Simulation summary

Within HSE06@PBE, trigonal ordered GaTe0.125Se0.875 in P3m1 is found to have a calculated VBM–CBM gap of 1.20 eV.
Within MACE-MPA-0 (machine-learned potential), TaCuAl2 in I-4m2 is found to have a bulk modulus B of 153 GPa.
orthorhombic Al3PAs2 in Imm2 (+1% strain applied along the [100] axis) was studied in PET-OMat-S (machine-learned potential), where its average volume per atom equals 22.7 Å³/atom.
Within DFT (LDA), cubic Sr2TiMnO6 in Fm-3m (+1.2% biaxial strain parallel to (001)) is found to have a mass per unit volume of 5.584 g cm⁻³, an average nearest-neighbor distance of 2.041 Å, a minimum first-shell distance around Ti of 1.913 Å, a maximum distance from Ti to its first-shell neighbors of 1.953 Å and a perpendicular strain ε⊥ along the (001) normal of -0.720 %.
Within MACE-MPA-0 (machine-learned potential), HfTiSe4 in P21/m is found to have a G_Hill of 21.78 GPa, an E_Hill of 56.96 GPa, a VRH Poisson's ratio of 0.308, a polycrystalline longitudinal elastic wave velocity vl of 3.415 km/s, a vt (polycrystal) of 1.799 km/s and a Debye temperature from elastic wave velocities of 212.8 K.
LiHg3 in P63/mmc (+3.6% biaxial strain in the (0001) plane, other dimensions held) was studied in DFT-PBEsol (remark: doubtful), where its elastic strain energy equals 13.24 meV per atom.
Within DFT-PBE, Zr2Al3C4 in P63/mmc (+1% uniaxial strain along [11-20]) is found to have a c-axis lattice parameter of 22.25 Å, a mass per unit volume of 4.727 g cm⁻³, an average nearest-neighbor distance of 2.116 Å, a minimum first-shell distance around Al of 1.944 Å, a maximum distance from Al to its first-shell neighbors of 2.067 Å and an average strain perpendicular to the loading direction of -0.216 %. As measured, Zr2Al3C4 (P63/mmc) has c = 22.2 Å (film, X-ray diffraction). As measured, unstrained Zr2Al3C4 (P63mc) has a density of 4.73 g/cm³ (ceramic).
A freestanding sheet of GaTe was studied in DFT (LDA), where its calculated VBM–CBM gap equals 1.63 eV.
monoclinic Co4NiSi10 in C2/m was studied in optB88-vdW, where its electronic DOS in a window of about ±0.4 eV centered on the Fermi energy equals 0.290 states/eV per atom.
hexagonal InAlGe in P63/mmc (8 GPa) was studied in DFT (r2SCAN) (remark: doubtful), where its electronic DOS in a window of about ±0.2 eV centered on the Fermi energy equals 0.446 states/eV per atom.
cubic Cs2YAgF6 in Fm-3m ((110) plane strained biaxially by +4.5%, remaining dimensions unchanged) was studied in DFT (r2SCAN), where its elastic strain energy equals 20.68 meV per atom and its direction-averaged in-plane stress σip (positive for tension) equals 3.302 GPa.
Within DFT (r2SCAN), InFeO3 in R-3c is found to have a net magnetization of 0.91 μB per atom.
wurtzite GaAs in P63mc (1 GPa) was studied in SevenNet-l3i5 (machine-learned potential) (remark: without LO-TO splitting), where its maximum zone-center phonon frequency (no LO-TO splitting) equals 222 cm^-1. Measurements on GaAs (P63mc) find a highest zone-centre phonon of 267 cm⁻¹ (nanostructure, Raman scattering at room temperature).
Within DFT-PBEsol, 4H-Ge is found to have an average volume per atom of 22.8 Å³/atom. In the lab, Ge (Fd-3m) shows a volume of 22.63 Å³/atom (diffraction).
trigonal Se in P3221 was studied in PBE+D3(BJ), where its calculated VBM–CBM gap equals 0.43 eV. In experiments on it, the band gap is 1.86 eV.
TaWSi2 in R-3m was studied in DFT-PBEsol, where its E_f equals 0.24 eV/atom.
Cs2HF in R-3m (-1.2% uniaxial strain along [0001]) was studied in DFT-PBE, where its a-axis lattice constant equals 4.435 Å, its c-axis lattice parameter equals 21.51 Å, its mass per unit volume equals 3.886 g cm⁻³, its average nearest-neighbor distance equals 3.104 Å, its minimum first-shell distance around F equals 3.082 Å and its maximum distance from F to its first-shell neighbors equals 3.082 Å.
Within PBE+D3(BJ), monoclinic ordered Sb2S1.5Te1.5 in C2/m (+0.75% biaxial strain parallel to (100)) is found to have an a-axis lattice constant of 20.00 Å, a b of 4.103 Å, a c-axis lattice parameter of 6.957 Å, a mass per unit volume of 5.640 g cm⁻³, an average nearest-neighbor distance of 2.776 Å and a minimum first-shell distance around Sb of 2.603 Å.
Within DFT (r2SCAN), TaNb5Mo6Al4 in C2 (+1.2% biaxial strain in the (001) plane) is found to have an a-axis lattice constant of 7.231 Å, a b of 7.248 Å, a c-axis lattice parameter of 10.07 Å, a mass per unit volume of 8.361 g cm⁻³, an average nearest-neighbor distance of 2.606 Å and a minimum first-shell distance around Ta of 2.536 Å.
Within LDA+U, BaSrTi2O6 in Fm-3m (-3% biaxial strain in the (001) plane) is found to have a calculated VBM–CBM gap of 2.15 eV. As measured, Ba0.5Sr0.5TiO3 (alloy, Pm-3m) has an optical gap of 3.2 eV (film, spin-coated at 8000 rpm on Si, annealed at 850 C, Tauc plot from reflectance).
Within r2SCAN+rVV10, tetragonal Nb2Cr2CN in P4mm is found to have an average volume per atom of 11.4 Å³/atom.
Within DFT-PBEsol, tetragonal CsTi2CP in P4mm is found to have an E_f of -0.44 eV/atom.
monoclinic Sn3Ge2Si in Cm (-2.4% strain applied along the [100] axis) was studied in PET-MAD-S 1.6 (machine-learned potential), where its average volume per atom equals 27.9 Å³/atom.
Within DFT (r2SCAN), monoclinic PdNi3Si4 in Pm is found to have an electronic DOS in a window of about ±0.2 eV centered on the Fermi energy of 0.243 states/eV per atom.
trigonal MnZn4S5 in P3m1 ((11-20) plane strained biaxially by -2.4%, remaining dimensions unchanged) was studied in DFT-PBE, where its net magnetization equals 0.50 μB per atom.
Within DFT-PBEsol, trigonal Zr4Nb2C3N3 in P-3m1 (+1.2% strain applied along the [11-20] axis) is found to have an a-axis lattice constant of 3.217 Å, a c-axis lattice parameter of 15.70 Å, a mass per unit volume of 7.366 g cm⁻³, an average nearest-neighbor distance of 2.255 Å, a minimum first-shell distance around C of 2.213 Å and a maximum distance from C to its first-shell neighbors of 2.293 Å.
Within rev-vdW-DF2, SrMn2Sb2 in P-3m1 (remark: not the ground state) is found to have a calculated VBM–CBM gap of 0.00 eV.
rhombohedral CuGaS2 in R-3m was studied in DFT (r2SCAN), where its calculated VBM–CBM gap equals 0.00 eV. As measured, CuGaS2 (phase not stated) has a band gap of 2.4 eV (direct).
Pb2HfTiO6 in R3m was studied in DFT-PBEsol, where its electron effective mass equals 1.14 m_0.
Within DFT-PBEsol, a sheet of HfTiS6 is found to have an E_f of -1.16 eV/atom.
trigonal SbBN2 in P-3m1 was studied in rev-vdW-DF2, where its average volume per atom equals 14.0 Å³/atom.
Within DFT (r2SCAN), rhombohedral In2AlBZrO6 in R3m (remark: doubtful: it includes the strain energy of another functional's geometry) is found to have an E_f of -2.37 eV/atom.